First-principles data

MgBi2O6 (P42/mnm) (+1% biaxial strain in the (001) plane) was studied in HSE06, where its volume per atom equals 12.7 Å^3/atom.

Within PBEsol, Sr<sub>2</sub>IrBiO<sub>6</sub> (P-1, #2) (remark: not the ground state) is found to have a volume per atom of 14.1 Å^3/atom.

Within HSE06, Zr<sub>2</sub>Nb (Cmcm, #63) is found to have a volume per atom of 21.4 Å^3/atom.

Zr3Au (P4/mmm) was studied in MS2, where its volume per atom equals 21.2 Å^3/atom. In the lab, Zr3Au (Pm-3n) shows a volume of 20.64 Å³/atom (diffraction).

Within LDA, Pt<sub>3</sub>MoSe<sub>2</sub>Te<sub>6</sub> (P3m1, #156) is found to have a volume per atom of 23.0 Å^3/atom.

Ni<sub>2</sub>CuAl (Fm-3m, #225) was studied in EAM (force field), where its volume per atom equals 12.7 Å^3/atom.

Within r2SCAN+SOC, LaScGa<sub>2</sub> (P4/mmm, #123) (+1% uniaxial strain along [001]) is found to have a volume per atom of 22.5 Å^3/atom.

Within r2SCAN, L12 TiAl3 (Pm-3m) is found to have a volume per atom of 15.5 Å^3/atom.

Within PBEsol, ScAl<sub>3</sub>N<sub>4</sub> (R3m, #160) is found to have a volume per atom of 11.4 Å^3/atom.

Within HSE06, HgCd<sub>3</sub>Se<sub>3</sub>Te (P3m1, #156) is found to have a volume per atom of 30.6 Å^3/atom.

Ru2C (Pnnm) was studied in r2SCAN+rVV10, where its volume per atom equals 11.2 Å^3/atom.

Cs<sub>2</sub>Hg<sub>3</sub>Zr<sub>2</sub>S<sub>8</sub> (P-1, #2) was studied in HSE06, where its volume per atom equals 31.4 Å^3/atom.

Cs2TeICl5 (I4mm) was studied in r2SCAN, where its volume per atom equals 35.6 Å^3/atom.

V<sub>4</sub>As<sub>2</sub>CN (P-3m1, #164) was studied in N12, where its volume per atom equals 11.2 Å^3/atom.

Within r2SCAN, B5N2P2As (Imm2) is found to have a volume per atom of 9.5 Å^3/atom.

CaScCu2Pb2 (P-3m1) was studied in HSE06, where its volume per atom equals 22.4 Å^3/atom.

Within PET-OMat-S+D3(BJ) (machine-learned potential), AsSeBr (P6<sub>3</sub>mc, #186) is found to have a volume per atom of 25.6 Å^3/atom.

Within r2SCAN, tungsten monohydride (P6<sub>3</sub>/mmc, #194) is found to have a volume per atom of 8.8 Å^3/atom.

Within r2SCAN, LaYPdZn (Amm2, #38) is found to have a volume per atom of 24.8 Å^3/atom.

Sc2ZnO4 (R3m) was studied in MACE-MPA-0 (machine-learned potential), where its volume per atom equals 12.6 Å^3/atom.

γ′-tetranickel nitride (-1.6% biaxial strain in the (001) plane) was studied in LDA, where its volume per atom equals 9.5 Å^3/atom.

Ta3WCN3 (Pm) was studied in PET-OMAD-S (machine-learned potential), where its volume per atom equals 10.6 Å^3/atom.

Nb<sub>2</sub>CuCS<sub>2</sub> (P3m1, #156) was studied in HSE12s, where its volume per atom equals 14.6 Å^3/atom.

GaAl<sub>2</sub>P<sub>2</sub>As (Imm2, #44) was studied in LDA, where its volume per atom equals 20.8 Å^3/atom.